Relaxed structures from a DFT study of interstitial Ni in Sb2S3 (Pnma)

They can include metastable forms and reference structures, such as a clean host or a free molecule. Learned potentials proposed many of the starting structures, and made any amorphous part.

A periodic cell (NiS36Sb24, charge +4), relaxed in r2SCAN+rVV10 with forces of up to 0.13 eV/Å left:
61
Lattice="0 0 -11.2231 0 -11.4668 0 -11.522 0 0" pbc="T T T"
Sb -7.763 -10.272 -11.059
Sb -5.826 -6.961 -10.411
Sb -9.657 -6.945 -10.406
Sb -1.974 -6.853 -10.295
S -1.865 -1.609 -10.283
S -9.589 -1.538 -10.176
S -5.696 -1.51 -10.179
S -9.719 -9.241 -9.434
S -5.782 -9.244 -9.428
Ni -1.804 -11.225 -9.163
S -2.038 -9.055 -8.992
Sb -3.823 -2.733 -8.976
Sb -11.408 -2.772 -8.925
Sb -7.633 -2.639 -8.928
S -7.742 -6.294 -8.659
S -3.94 -6.229 -8.602
S -0.009 -6.213 -8.617
S -3.422 -0.427 -7.796
S -0.242 -0.462 -7.75
S -7.629 -0.512 -7.474
Sb -7.735 -8.257 -7.07
Sb -0.041 -8.238 -7.061
Sb -3.924 -8.238 -7.047
S -9.621 -3.357 -6.775
S -5.634 -3.392 -6.766
S -1.861 -3.461 -6.644
S -9.598 -7.159 -5.767
S -1.964 -7.179 -5.803
S -5.915 -7.143 -5.74
Sb -5.777 -1.203 -5.703
Sb -9.425 -1.142 -5.728
Sb -1.841 -1.208 -5.632
Sb -11.427 -4.51 -4.915
Sb -3.756 -4.53 -4.918
Sb -7.579 -4.583 -4.834
S -3.931 -10.032 -4.504
S -0.074 -10.028 -4.546
S -7.796 -10.095 -4.41
S -7.613 -2.063 -4.099
S -11.459 -2.214 -3.945
S -3.8 -2.23 -3.943
Sb -9.713 -8.902 -3.277
Sb -1.996 -8.929 -3.274
Sb -5.826 -8.932 -3.23
S -1.859 -5.191 -3.192
S -9.466 -5.06 -3.147
S -5.758 -5.085 -3.141
S -1.962 -11.008 -1.765
Sb -1.852 -3.175 -1.755
S -9.742 -10.972 -1.671
S -5.799 -10.993 -1.694
Sb -9.515 -3.101 -1.46
Sb -5.722 -3.118 -1.462
S -7.74 -8.058 -0.91
S -3.833 -8.059 -0.901
S -0.168 -8.024 -0.843
S -11.45 -4.296 -0.409
S -3.759 -4.275 -0.375
S -7.614 -4.309 -0.272
Sb -3.966 -10.356 -0.087
Sb -0.045 -10.319 -0.074

A periodic cell (NiS72Sb48, charge +4), relaxed in r2SCAN+rVV10:
121
Lattice="0 11.4668 -11.2231 0 -11.4668 -11.2231 -11.522 0 -11.2231" pbc="T T T"
Sb -11.473 3.203 -29.535
Sb -9.398 -1.185 -28.129
Sb -11.515 -4.558 -27.325
S -11.492 1.443 -26.982
S -7.633 1.403 -26.95
S -11.505 -2.234 -26.429
S -7.775 -2.177 -26.448
Sb -9.585 2.55 -25.717
S -9.604 -5.164 -25.581
S -9.584 0.52 -24.19
S -5.665 0.491 -24.193
Sb -9.615 -3.19 -23.96
Sb -5.802 -3.139 -23.951
S -11.515 3.443 -23.451
S -7.621 3.417 -23.424
S -11.44 7.187 -22.855
S -7.717 -4.317 -22.744
S -7.586 7.159 -22.741
Sb -11.468 -10.325 -22.567
Sb -3.896 1.159 -22.548
Sb -7.747 1.181 -22.389
Sb -5.742 4.523 -21.651
Sb -9.586 4.551 -21.718
Sb -9.594 -6.944 -21.637
S -1.889 -1.62 -21.542
S -9.616 -1.474 -21.424
S -5.778 -1.51 -21.391
S -9.527 9.929 -21.407
S -9.652 -9.236 -20.69
S -5.675 2.236 -20.691
S -9.574 2.274 -20.726
Ni -1.864 0.24 -20.454
Sb -3.887 -2.7 -20.174
Sb -11.505 -2.58 -20.174
S -1.92 2.429 -20.218
Sb -7.575 8.856 -20.152
Sb -7.707 -2.594 -20.121
Sb -11.397 8.743 -20.149
S -3.861 -6.26 -19.955
S -11.485 5.207 -19.963
S -7.674 -6.281 -19.919
S -7.668 5.189 -19.937
S -11.464 -6.228 -19.841
S -3.864 5.245 -19.843
S -3.453 -0.397 -19.066
S -0.268 -0.414 -19.051
S -7.55 10.951 -18.673
S -7.746 -0.514 -18.648
Sb -7.658 -8.266 -18.353
Sb -7.671 3.215 -18.366
Sb -3.861 3.214 -18.316
S -9.641 8.126 -18.051
S -5.654 -3.333 -18.018
S -1.887 -3.448 -17.921
S -5.697 8.031 -17.851
S -9.605 -3.431 -17.843
S -1.907 -7.177 -17.171
S -5.728 -7.198 -17.106
S -9.606 4.269 -17.118
S -5.86 4.346 -17.052
S -1.902 4.273 -17.076
S -9.488 -7.139 -17.041
Sb -9.656 -1.115 -16.977
Sb -5.641 10.343 -16.97
Sb -5.885 -1.196 -16.837
Sb -1.872 -1.238 -16.838
Sb -3.823 6.907 -16.154
Sb -11.467 -4.562 -16.126
Sb -7.642 -4.57 -16.056
Sb -3.787 -4.553 -16.131
Sb -7.653 6.907 -16.075
S -3.812 -10.041 -15.816
S -3.846 1.45 -15.765
S -7.714 1.402 -15.723
S -7.539 -2.185 -15.201
S -3.787 -2.236 -15.207
S -11.51 -2.324 -15.053
S -3.807 9.149 -15.081
Sb -1.908 -8.945 -14.556
Sb -9.628 2.548 -14.569
Sb -5.716 -8.932 -14.549
Sb -5.76 2.548 -14.489
Sb -1.912 2.556 -14.531
S -5.69 -5.17 -14.361
S -1.885 -5.165 -14.397
S -1.898 6.193 -14.372
S -5.872 6.349 -14.364
S -9.442 -5.129 -14.348
S -1.902 -10.986 -13.036
S -9.676 0.493 -12.974
S -5.758 0.519 -12.974
S -1.911 0.511 -13.015
Sb -1.896 8.254 -13.037
Sb -1.889 -3.158 -12.774
Sb -5.689 -3.192 -12.746
Sb -9.523 -3.131 -12.718
S -7.714 3.417 -12.203
S -3.836 3.441 -12.231
S -3.727 -8.024 -12.132
S -0.098 -8.028 -12.11
S -3.759 -4.343 -11.556
S -0.015 -4.339 -11.55
S -3.882 7.198 -11.628
Sb -3.823 1.155 -11.277
Sb -0.02 1.159 -11.267
Sb -7.625 1.19 -11.156
Sb -5.772 4.552 -10.486
Sb -1.918 4.553 -10.496
Sb -1.903 -6.838 -10.306
S -5.671 -1.475 -10.208
S -1.883 -1.462 -10.221
S -5.772 2.271 -9.502
S -1.911 2.313 -9.481
Sb -3.776 -2.58 -8.953
S -3.749 -0.543 -7.427
S -0.027 -0.536 -7.431
Sb -3.816 3.195 -7.213
Sb 0 3.193 -7.216
S -1.889 -3.482 -6.569
Sb -1.886 -1.197 -5.588
S 0 1.43 -4.605

A periodic cell (NiS36Sb24), relaxed in r2SCAN+rVV10 with forces of up to 0.22 eV/Å left:
61
Lattice="0 0 -11.2231 0 -11.4668 0 -11.522 0 0" pbc="T T T"
Sb -7.767 -10.281 -11.21
Sb -1.96 -7.001 -10.431
Sb -9.631 -6.925 -10.446
Sb -5.776 -6.918 -10.439
S -1.564 -1.352 -10.447
S -9.547 -1.463 -10.172
S -5.876 -1.417 -10.193
S -9.608 -9.189 -9.462
S -5.791 -9.202 -9.488
Ni -2.704 -11.441 -9.254
S -1.867 -9.275 -9.274
Sb -11.468 -2.55 -8.955
Sb -7.676 -2.583 -8.899
Sb -3.836 -2.243 -8.929
S -7.681 -6.251 -8.7
S -3.869 -6.261 -8.703
S 0.001 -6.266 -8.694
S -7.714 -0.542 -7.371
S -0.022 -0.527 -7.4
S -3.825 -0.253 -7.389
Sb -11.505 -8.28 -7.169
Sb -3.831 -8.285 -7.175
Sb -7.678 -8.251 -7.146
S -9.595 -3.417 -6.607
S -5.721 -3.379 -6.641
S -1.942 -3.38 -6.634
S -5.759 -7.17 -5.886
S -1.912 -7.181 -5.931
S -9.555 -7.141 -5.875
Sb -9.667 -1.129 -5.66
Sb -1.931 -1.14 -5.59
Sb -5.918 -1.176 -5.541
Sb -7.658 -4.55 -4.897
Sb -11.508 -4.519 -4.921
Sb -3.823 -4.52 -4.912
S -7.723 -10.032 -4.547
S -3.882 -10.003 -4.532
S -0.053 -10.001 -4.546
S -3.842 -2.278 -3.86
S -0.007 -2.262 -3.898
S -7.658 -2.246 -3.914
Sb -9.657 -8.92 -3.272
Sb -5.807 -8.926 -3.291
Sb -1.972 -8.905 -3.251
S -1.903 -5.223 -3.167
S -9.572 -5.144 -3.16
S -5.75 -5.191 -3.137
S -9.645 -10.979 -1.787
S -5.853 -10.988 -1.813
S -1.953 -10.96 -1.794
Sb -1.907 -3.226 -1.658
Sb -5.729 -3.215 -1.579
Sb -9.589 -3.194 -1.53
S -7.717 -8.036 -1.006
S -0.037 -8.008 -1.011
S -3.824 -8.081 -0.929
S -11.49 -4.321 -0.333
S -7.662 -4.322 -0.315
S -3.799 -4.269 -0.318
Sb -0.042 -10.331 -0.083
Sb -3.994 -10.405 -0.044

A periodic cell (NiS36Sb24), relaxed in r2SCAN+rVV10 with forces of up to 0.19 eV/Å left:
61
Lattice="0 0 -11.2231 0 -11.4668 0 -11.522 0 0" pbc="T T T"
Sb -11.288 -10.505 -11.173
Sb -7.535 -10.418 -11.202
Sb -5.674 -6.962 -10.419
Sb -1.816 -7.007 -10.414
Sb -9.516 -6.89 -10.446
S -9.666 -1.551 -10.197
S -5.789 -1.488 -10.172
S -1.963 -1.498 -10.168
Ni -9.343 -10.966 -9.486
S -5.744 -9.227 -9.45
S -1.825 -9.245 -9.412
S -9.513 -8.95 -8.989
Sb -7.671 -2.624 -8.871
Sb -3.873 -2.594 -8.909
Sb -0.083 -2.634 -8.86
S -3.776 -6.26 -8.722
S -11.5 -6.21 -8.666
S -7.555 -6.182 -8.674
S -7.892 -0.436 -7.621
S -3.849 -0.539 -7.408
S -0.022 -0.54 -7.441
Sb -7.599 -8.202 -7.154
Sb -11.492 -8.218 -7.128
Sb -3.785 -8.223 -7.095
S -5.836 -3.39 -6.687
S -9.611 -3.438 -6.649
S -1.923 -3.414 -6.636
S -9.535 -7.171 -5.852
S -5.617 -7.083 -5.809
S -1.922 -7.103 -5.828
Sb -9.624 -1.143 -5.713
Sb -1.942 -1.142 -5.651
Sb -5.718 -1.169 -5.627
Sb -7.691 -4.542 -4.874
Sb -0.034 -4.529 -4.898
Sb -3.866 -4.562 -4.838
S -11.513 -10.07 -4.553
S -3.837 -9.99 -4.59
S -7.653 -10.056 -4.538
S -3.914 -2.199 -3.955
S -7.691 -2.273 -3.894
S -0.005 -2.262 -3.916
Sb -1.894 -8.993 -3.254
Sb -5.742 -8.937 -3.285
Sb -9.579 -9.019 -3.246
S -9.611 -5.218 -3.147
S -5.754 -5.167 -3.109
S -1.968 -5.133 -3.133
S -9.521 -11.087 -1.796
S -5.628 -10.994 -1.814
S -1.936 -11.034 -1.83
Sb -9.582 -3.2 -1.684
Sb -5.75 -3.161 -1.553
Sb -1.914 -3.152 -1.513
S -3.769 -8.066 -0.992
S -7.72 -8.113 -0.884
S -11.331 -8.173 -0.826
S -11.507 -4.297 -0.356
S -7.673 -4.29 -0.354
S -3.824 -4.307 -0.316
Sb -3.699 -10.346 -0.064

A periodic cell (NiS36Sb24, charge +1, atomic moments summing to 0.9 μB), relaxed in r2SCAN+rVV10 with forces of up to 0.17 eV/Å left:
61
Lattice="0 0 -11.2231 0 -11.4668 0 -11.522 0 0" pbc="T T T"
Sb -3.832 -10.313 -11.219
Sb -0.001 -10.317 -11.218
Sb -7.675 -10.27 -11.124
Sb -9.538 -6.876 -10.356
Sb -5.756 -6.87 -10.35
Sb -1.881 -6.894 -10.438
S -9.617 -1.459 -10.188
S -5.756 -1.455 -10.187
S -1.921 -1.458 -10.175
S -9.546 -9.159 -9.402
S -5.774 -9.156 -9.399
S -1.9 -9.16 -9.449
Sb -7.68 -2.594 -8.968
Sb -11.52 -2.555 -8.917
Sb -3.84 -2.55 -8.915
S -11.499 -6.248 -8.675
S -3.81 -6.245 -8.666
S -7.652 -6.053 -8.721
S -7.679 -0.588 -7.374
S -11.517 -0.542 -7.378
S -3.829 -0.539 -7.377
Sb -11.512 -8.318 -7.21
Sb -3.754 -8.321 -7.221
Sb -7.63 -8.97 -6.774
Ni -7.653 -6.501 -6.611
S -9.573 -3.457 -6.602
S -5.754 -3.451 -6.612
S -1.902 -3.455 -6.613
S -9.572 -7.269 -5.897
S -5.738 -7.31 -5.91
S -1.873 -7.204 -5.926
Sb -9.627 -1.194 -5.622
Sb -5.724 -1.198 -5.62
Sb -1.914 -1.188 -5.617
Sb -11.508 -4.574 -4.886
Sb -3.802 -4.577 -4.877
Sb -7.654 -4.525 -4.798
S -11.52 -10.011 -4.514
S -3.853 -9.996 -4.517
S -7.692 -10.062 -4.418
S -11.51 -2.313 -3.883
S -3.826 -2.31 -3.891
S -7.667 -2.269 -3.827
Sb -1.925 -8.919 -3.279
Sb -9.686 -8.906 -3.113
Sb -5.684 -8.897 -3.102
S -9.568 -5.215 -3.121
S -5.738 -5.216 -3.119
S -1.902 -5.226 -3.122
S -9.591 -10.97 -1.714
S -5.749 -10.972 -1.716
S -1.907 -10.956 -1.737
Sb -9.585 -3.197 -1.587
Sb -5.71 -3.198 -1.578
Sb -1.888 -3.228 -1.569
S -11.495 -8.046 -0.98
S -7.665 -8.047 -0.97
S -3.842 -8.05 -0.997
S -11.491 -4.335 -0.32
S -7.643 -4.276 -0.337
S -3.8 -4.333 -0.31

A periodic cell (NiS36Sb24, charge +1, atomic moments summing to 0.9 μB), relaxed in r2SCAN+rVV10 with forces of up to 0.19 eV/Å left:
61
Lattice="0 0 -11.2231 0 -11.4668 0 -11.522 0 0" pbc="T T T"
Sb -9.618 -6.947 -10.589
Sb -5.769 -6.875 -10.367
Sb -1.942 -6.854 -10.397
S -9.614 -1.442 -10.202
S -1.942 -1.448 -10.155
S -5.762 -1.441 -10.146
S -5.668 -9.188 -9.579
S -2.031 -9.169 -9.59
S -9.601 -9.162 -9.509
Sb -7.691 -2.572 -8.96
Sb -0.009 -2.57 -8.962
Sb -3.852 -2.534 -8.817
S -7.638 -6.237 -8.738
S -0.027 -6.241 -8.747
S -3.849 -6.205 -8.62
S -11.492 -0.58 -7.386
S -7.7 -0.577 -7.389
S -3.833 -0.522 -7.345
Sb -11.517 -8.301 -7.228
Sb -7.643 -8.306 -7.207
Sb -3.827 -8.283 -7.148
S -9.574 -3.54 -6.567
S -5.754 -3.47 -6.606
S -1.901 -3.469 -6.601
S -9.578 -7.169 -6.031
S -5.754 -7.19 -5.911
S -1.881 -7.195 -5.925
Sb -9.594 -1.2 -5.683
Sb -5.768 -1.212 -5.615
Sb -1.904 -1.209 -5.615
Sb -11.483 -4.586 -4.847
Sb -7.685 -4.591 -4.844
Sb -3.821 -4.582 -4.823
S -11.472 -10.089 -4.69
S -7.772 -10.093 -4.683
S -3.854 -10.039 -4.608
S -3.829 -2.299 -3.866
S -7.64 -2.342 -3.838
S -0.004 -2.336 -3.84
Sb -9.613 -8.977 -3.411
Sb -1.896 -8.979 -3.368
Sb -5.802 -8.981 -3.341
S -9.58 -5.229 -3.093
S -5.663 -5.237 -3.006
S -1.952 -5.224 -3.032
S -5.836 -11.022 -1.835
S -1.864 -11.008 -1.836
S -9.621 -10.94 -1.797
Sb -9.566 -3.189 -1.575
Sb -5.782 -3.118 -1.645
Sb -1.83 -3.124 -1.643
S -3.85 -8.262 -1.453
S -7.656 -7.994 -1.012
S -0.036 -7.985 -1.001
Ni -3.912 -6.242 -0.845
S -11.493 -4.275 -0.327
S -7.63 -4.275 -0.323
S -3.802 -4.148 -0.294
Sb -3.867 -10.371 -0.085
Sb -7.711 -10.287 -0.071
Sb -0.031 -10.283 -0.067

A periodic cell (NiS36Sb24, charge +1, atomic moments summing to 0.9 μB), relaxed in r2SCAN+rVV10 with forces of up to 0.17 eV/Å left:
61
Lattice="0 0 -11.2231 0 -11.4668 0 -11.522 0 0" pbc="T T T"
Sb -11.473 -10.307 -11.21
Sb -3.79 -10.31 -11.207
Sb -9.561 -6.926 -10.501
Sb -5.673 -6.933 -10.488
Sb -1.858 -6.916 -10.465
S -9.643 -1.526 -10.248
S -5.692 -1.52 -10.235
S -1.916 -1.447 -10.231
S -9.541 -9.174 -9.49
S -5.709 -9.179 -9.464
S -1.861 -9.175 -9.464
Ni -7.669 -0.953 -9.486
Sb -3.804 -2.582 -8.934
Sb -0.015 -2.561 -8.932
Sb -7.688 -3.326 -8.848
S -7.628 -6.311 -8.705
S -11.46 -6.245 -8.722
S -3.782 -6.249 -8.715
S -3.807 -0.538 -7.435
S -0.008 -0.525 -7.44
S -7.697 -0.298 -7.434
Sb -11.453 -8.258 -7.189
Sb -3.771 -8.272 -7.201
Sb -7.607 -8.325 -7.084
S -9.518 -3.408 -6.777
S -5.841 -3.401 -6.831
S -1.885 -3.461 -6.609
S -9.535 -7.185 -5.887
S -5.675 -7.194 -5.894
S -1.848 -7.187 -5.913
Sb -9.586 -1.12 -5.784
Sb -5.802 -1.13 -5.803
Sb -1.941 -1.194 -5.617
Sb -0.025 -4.561 -4.863
Sb -7.667 -4.579 -4.803
Sb -3.778 -4.583 -4.842
S -11.476 -10.074 -4.552
S -3.815 -10.083 -4.552
S -7.649 -10.025 -4.558
S -3.869 -2.284 -3.963
S -11.471 -2.293 -3.908
S -7.656 -2.296 -3.909
Sb -5.71 -8.958 -3.278
Sb -1.889 -8.989 -3.296
Sb -9.581 -8.947 -3.286
S -9.568 -5.217 -3.117
S -5.723 -5.211 -3.117
S -1.909 -5.181 -3.149
S -1.873 -10.979 -1.75
S -9.524 -10.967 -1.73
S -5.731 -10.975 -1.729
Sb -9.571 -3.154 -1.652
Sb -5.715 -3.164 -1.621
Sb -1.89 -3.106 -1.557
S -11.47 -8.037 -1.003
S -7.622 -8.027 -1.005
S -3.787 -8.044 -0.999
S -11.5 -4.273 -0.392
S -7.624 -4.326 -0.385
S -3.783 -4.29 -0.365
Sb -7.636 -10.289 -0.014

A periodic cell (NiS72Sb48, charge +3, atomic moments summing to 0.9 μB), relaxed in r2SCAN+rVV10:
121
Lattice="0 11.4668 -11.2231 0 -11.4668 -11.2231 -11.522 0 -11.2231" pbc="T T T"
Sb -11.427 3.179 -29.668
Sb -9.731 -1.169 -28.095
S -11.453 1.421 -27.041
S -7.645 1.44 -26.961
S -7.708 -2.256 -26.337
Sb -9.582 2.528 -25.701
S -9.696 6.273 -25.555
S -9.583 -5.188 -25.517
S -9.559 0.497 -24.194
S -5.718 0.521 -24.204
Sb -5.784 -3.218 -23.988
Sb -9.648 -3.183 -23.932
S -11.466 -8.019 -23.427
S -7.669 3.423 -23.422
S -7.684 -4.334 -22.727
S -7.781 7.133 -22.724
Sb -11.492 -10.301 -22.459
Sb -7.6 1.14 -22.466
Sb -3.794 1.188 -22.464
Sb -11.393 1.162 -22.403
Sb -9.419 -6.946 -21.73
Sb -9.588 4.513 -21.734
Sb -5.706 4.575 -21.675
S -9.571 -1.483 -21.361
S -5.72 -1.458 -21.439
S -1.944 -1.462 -21.43
S -9.681 9.993 -21.394
S -9.492 -9.233 -20.738
S -9.623 2.23 -20.723
S -5.731 2.305 -20.676
S -1.872 2.333 -20.681
Sb -7.635 -2.573 -20.157
Sb -3.853 -2.559 -20.135
Sb -7.791 8.868 -20.103
S -7.523 -6.405 -19.941
S -11.406 -6.259 -19.949
Sb -11.442 -2.458 -19.909
S -7.706 5.183 -19.946
S -3.808 5.248 -19.929
S -3.795 -6.291 -19.824
S -7.642 -0.509 -18.66
S -0.092 -0.558 -18.606
S -3.846 -0.539 -18.619
S -7.811 10.916 -18.587
Sb -3.789 3.163 -18.535
Sb -7.702 3.183 -18.439
Sb -7.621 -8.38 -18.281
Sb -11.507 3.162 -18.3
S -9.758 -3.304 -18.111
S -5.801 8.067 -17.866
S -5.778 -3.454 -17.842
S -1.969 -3.476 -17.772
S -9.7 8.004 -17.794
S -9.523 -7.182 -17.16
S -5.765 4.243 -17.177
S -1.844 4.254 -17.196
S -5.756 -7.183 -17.06
S -9.58 4.304 -17.117
S -1.869 -7.152 -17.048
Sb -5.812 -1.174 -16.897
Sb -9.611 -1.094 -16.927
Sb -2.003 -1.187 -16.816
Sb -5.966 10.284 -16.797
Sb -3.876 -4.544 -16.128
Sb -7.76 6.901 -16.055
Sb -3.939 6.949 -16.104
Sb -7.706 -4.6 -15.972
Sb -0.037 -4.573 -16.042
S -3.815 1.497 -15.911
S -7.696 1.402 -15.807
S -3.808 -9.981 -15.721
S -11.484 1.466 -15.729
S -7.815 -2.253 -15.207
S -3.909 -2.321 -15.057
S -3.873 9.197 -15.1
S -0.063 -2.319 -15.023
Sb -1.862 2.644 -14.75
Sb -5.756 2.667 -14.796
Sb -5.728 -8.886 -14.469
Sb -9.565 2.554 -14.49
Sb -1.892 -8.882 -14.45
S -5.793 6.253 -14.354
S -1.932 6.272 -14.379
S -5.888 -5.206 -14.308
S -1.988 -5.243 -14.306
S -5.74 0.469 -13.195
S -1.862 0.48 -13.243
S -1.886 -10.938 -12.977
S -9.571 0.514 -12.973
Sb -1.989 -3.192 -12.913
Sb -1.966 8.264 -12.762
Sb -9.676 -3.221 -12.73
Sb -5.851 -3.18 -12.731
S -3.777 3.506 -12.443
S -3.807 -8.006 -12.213
S -7.566 3.398 -12.181
S -0.01 3.392 -12.195
Sb -3.788 1.182 -11.965
S -3.851 7.111 -11.563
S -3.943 -4.27 -11.549
S -0.066 -4.232 -11.532
S -0.059 7.118 -11.511
Sb -7.689 1.137 -11.214
Sb -1.792 -6.864 -10.45
Sb -5.602 4.429 -10.366
Sb -1.891 4.498 -10.333
S -5.936 -1.501 -10.175
S -2.418 -1.079 -10.234
Ni -3.682 0.68 -9.57
S -5.549 2.084 -9.404
S -1.905 2.196 -9.341
Sb -3.964 -2.512 -8.911
Sb -0.061 8.889 -8.926
S -0.009 5.146 -8.684
S -3.954 -0.379 -7.518
S -0.08 -0.363 -7.399
Sb -3.79 3.17 -7.008
S -1.976 -3.374 -6.652
Sb -1.934 -1.16 -5.575
Sb -0.123 -4.545 -4.866
S -0.042 -2.218 -3.978

A periodic cell (NiS36Sb24, charge +3, atomic moments summing to 0.9 μB), relaxed in r2SCAN+rVV10 with forces of up to 0.16 eV/Å left:
61
Lattice="0 0 -11.2231 0 -11.4668 0 -11.522 0 0" pbc="T T T"
Sb -7.609 -10.27 -11.055
Sb -9.58 -6.936 -10.426
Sb -5.746 -6.923 -10.418
Sb -1.899 -6.837 -10.322
S -1.95 -1.63 -10.288
S -9.671 -1.53 -10.188
S -5.819 -1.517 -10.228
S -9.596 -9.25 -9.469
S -5.664 -9.235 -9.5
Ni -2.078 -11.14 -9.381
S -1.816 -9.006 -8.996
Sb -3.955 -2.67 -8.951
Sb -11.506 -2.716 -8.887
Sb -7.715 -2.617 -8.937
S -7.632 -6.321 -8.667
S -11.413 -6.241 -8.615
S -3.87 -6.232 -8.621
S -3.571 -0.393 -7.82
S -0.136 -0.522 -7.568
S -7.724 -0.519 -7.459
Sb -11.401 -8.272 -7.058
Sb -7.619 -8.275 -7.061
Sb -3.779 -8.271 -7.097
S -9.676 -3.372 -6.751
S -5.716 -3.361 -6.755
S -1.969 -3.452 -6.685
S -1.847 -7.198 -5.851
S -9.441 -7.16 -5.758
S -5.749 -7.189 -5.784
Sb -9.678 -1.113 -5.77
Sb -5.949 -1.186 -5.652
Sb -1.954 -1.176 -5.72
Sb -0.017 -4.514 -4.971
Sb -3.88 -4.535 -4.911
Sb -7.707 -4.571 -4.834
S -3.823 -10.024 -4.561
S -11.488 -10.042 -4.548
S -7.634 -10.097 -4.38
S -7.691 -2.137 -4.051
S -0.051 -2.222 -4.008
S -3.878 -2.287 -3.893
Sb -5.705 -8.876 -3.308
Sb -1.892 -8.916 -3.347
Sb -9.593 -8.921 -3.239
S -1.92 -5.218 -3.219
S -9.583 -5.083 -3.174
S -5.844 -5.158 -3.146
S -1.88 -10.986 -1.818
Sb -1.945 -3.205 -1.777
S -9.646 -10.975 -1.695
S -5.593 -10.955 -1.679
Sb -9.616 -3.156 -1.463
Sb -5.781 -3.17 -1.54
S -7.646 -8.074 -0.952
S -3.686 -7.992 -0.905
S -0.049 -8.034 -0.876
S -3.825 -4.289 -0.398
S -0.015 -4.334 -0.394
S -7.698 -4.332 -0.305
Sb -3.768 -10.285 -0.151
Sb -11.44 -10.329 -0.07

A periodic cell (NiS36Sb24, charge -2), relaxed in r2SCAN+rVV10 with forces of up to 0.16 eV/Å left:
61
Lattice="0 0 -11.2231 0 -11.4668 0 -11.522 0 0" pbc="T T T"
Sb -7.689 -10.395 -11.21
Sb -0.026 -10.307 -11.198
Sb -3.871 -10.341 -11.051
Sb -5.783 -6.944 -10.539
Sb -1.962 -6.918 -10.462
Sb -9.595 -6.9 -10.393
S -5.878 -1.36 -10.428
S -1.884 -1.341 -10.404
S -9.549 -1.409 -10.238
Ni -3.904 -1.107 -9.524
S -9.613 -9.16 -9.407
S -5.788 -9.176 -9.45
S -1.922 -9.192 -9.438
Sb -3.234 -3.495 -9.275
Sb -0.26 -2.871 -9.22
Sb -7.646 -2.49 -9.089
S -3.863 -6.329 -8.706
S -7.696 -6.224 -8.687
S -0.003 -6.25 -8.669
S -3.878 -0.397 -7.459
S -0.077 -0.555 -7.444
S -7.665 -0.489 -7.442
Sb -7.664 -8.235 -7.162
Sb -11.509 -8.268 -7.134
Sb -3.827 -8.328 -7.014
S -9.578 -3.434 -6.597
S -5.722 -3.429 -6.537
S -1.997 -3.4 -6.513
S -9.585 -7.158 -5.883
S -5.74 -7.119 -5.887
S -1.908 -7.133 -5.882
Sb -9.712 -1.146 -5.75
Sb -5.75 -1.089 -5.773
Sb -1.99 -1.029 -5.823
Sb -11.457 -4.497 -4.824
Sb -7.64 -4.462 -4.823
Sb -3.857 -4.476 -4.84
S -7.702 -9.974 -4.514
S -0.042 -9.973 -4.497
S -3.88 -9.931 -4.499
S -11.512 -2.229 -3.849
S -7.685 -2.229 -3.8
S -3.845 -2.259 -3.747
Sb -9.626 -8.893 -3.242
Sb -5.826 -8.86 -3.19
Sb -1.945 -8.879 -3.185
S -1.854 -5.169 -3.093
S -9.617 -5.139 -3.054
S -5.775 -5.158 -3.043
S -9.618 -10.943 -1.767
Sb -1.884 -3.051 -1.782
S -5.758 -10.911 -1.724
S -1.951 -10.922 -1.702
Sb -5.802 -3.037 -1.632
Sb -9.541 -3.065 -1.544
S -7.687 -8.031 -0.977
S -0.016 -8.029 -0.981
S -3.851 -7.948 -0.958
S -3.758 -4.294 -0.436
S -11.506 -4.214 -0.3
S -7.679 -4.242 -0.308

A periodic cell (NiS36Sb24, charge -2), relaxed in r2SCAN+rVV10 with forces of up to 0.11 eV/Å left:
61
Lattice="0 0 -11.2231 0 -11.4668 0 -11.522 0 0" pbc="T T T"
Ni -3.864 -8.925 -10.854
Sb -5.566 -6.968 -10.416
Sb -2.147 -6.977 -10.425
Sb -9.609 -6.829 -10.375
S -5.818 -1.508 -10.095
S -1.904 -1.512 -10.108
S -9.605 -1.416 -10.117
S -9.616 -9.197 -9.575
S -5.654 -9.173 -9.377
S -2.068 -9.214 -9.433
Sb -11.472 -2.579 -8.811
Sb -7.749 -2.586 -8.818
Sb -3.852 -2.568 -8.786
S -11.454 -6.213 -8.709
S -7.776 -6.191 -8.691
S -3.838 -6.098 -8.559
S -11.503 -0.518 -7.363
S -7.691 -0.523 -7.355
S -3.837 -0.5 -7.361
Sb -7.673 -8.213 -7.155
Sb -3.838 -8.205 -7.136
Sb -0.003 -8.221 -7.134
S -5.756 -3.398 -6.574
S -1.898 -3.39 -6.584
S -9.583 -3.41 -6.524
S -9.597 -7.12 -5.871
S -5.808 -7.074 -5.938
S -1.848 -7.074 -5.929
Sb -9.589 -1.066 -5.57
Sb -5.763 -1.125 -5.584
Sb -1.896 -1.127 -5.583
Sb -11.483 -4.487 -4.78
Sb -7.662 -4.486 -4.791
S -11.452 -10.052 -4.683
S -7.818 -10.057 -4.693
Sb -3.812 -4.532 -4.733
S -3.874 -9.886 -4.65
S -3.823 -2.23 -3.857
S -7.644 -2.22 -3.816
S -0.009 -2.215 -3.825
Sb -9.627 -8.944 -3.452
Sb -5.737 -8.856 -3.218
Sb -2.008 -8.848 -3.203
S -9.582 -5.126 -3.04
S -5.726 -5.098 -3.034
S -1.9 -5.114 -3.028
S -5.878 -11.08 -2.029
S -1.855 -11.071 -2.014
S -9.614 -10.913 -1.738
S -3.874 -8.029 -1.603
Sb -9.567 -3.11 -1.485
Sb -5.693 -3.057 -1.437
Sb -1.914 -3.085 -1.417
S -7.563 -8 -1.013
S -0.143 -8.012 -1.029
Sb -3.881 -11.307 -0.494
S -11.46 -4.245 -0.253
S -7.653 -4.247 -0.271
S -3.81 -4.268 -0.234
Sb -7.721 -10.224 -0.051
Sb -0.047 -10.219 -0.027
